Computed values

Task: estimate the HISS+SOC result for the (001) facet of NbLuO4 (C2/m) (20.2 Å thick).
Answer: calculated energy band gap 5.26 eV

Task: estimate the hybrid DFT (HSE06) result for the (101) facet of AlPt2Co3 (P4/mmm) (10.4 Å thick).
Answer: calculated energy band gap 0.00 eV

Q: What does DFT (PBEsol) give for the (001) surface of Ir4InSe8 (F-43m) (10.6 Å film)?
A: The calculated energy band gap is 0.00 eV.

Task: estimate the hybrid DFT (HSE06) result for ZnLaSi (I41md).
Answer: calculated energy band gap 0.00 eV

Task: estimate the LDA+SOC result for the (001) facet of VO (P4/nmm) (8.9 Å thick).
Answer: calculated energy band gap 0.00 eV

Q: What does DFT (PBEsol) give for the (110) surface of LaSO (Cmce) (10.7 Å film)?
A: The calculated energy band gap is 1.76 eV.
When bulk LaSO (Cmce) is measured, the band gap is 2.56 eV (powder, diffuse reflectance).

Q: What does HSEsol give for the (001) facet of NbTaSc2Ge2 (P-4m2) (22.1 Å thick)?
A: The calculated energy band gap is 0.00 eV.

Q: What does hybrid DFT (HSE06) give for Zn4Sr2Ba (Immm)?
A: The calculated energy band gap is 0.00 eV.